Simulation summary

## tetragonal niobium arsenide (NbAs) (I4_1md, No. 109)
DFT (r2SCAN) results
bulk modulus: 171 GPa
experiment: bulk modulus = 180 GPa (tetragonal, high-pressure XRD)